{"formula": "Co2NiSi6", "sg": "P-3m1", "xc": "PBE", "mean atomic volume [Å3/atom]": 12.9}
{"formula": "C15 NbCo2", "sg": "Fd-3m", "case": "-1.5% biaxial strain in the (110) plane", "xc": "PBE", "mean atomic volume [Å3/atom]": 12.4, "experiment": "unstrained NbCo2 (Fd-3m): volume 12.95 Å³/atom (diffraction)"}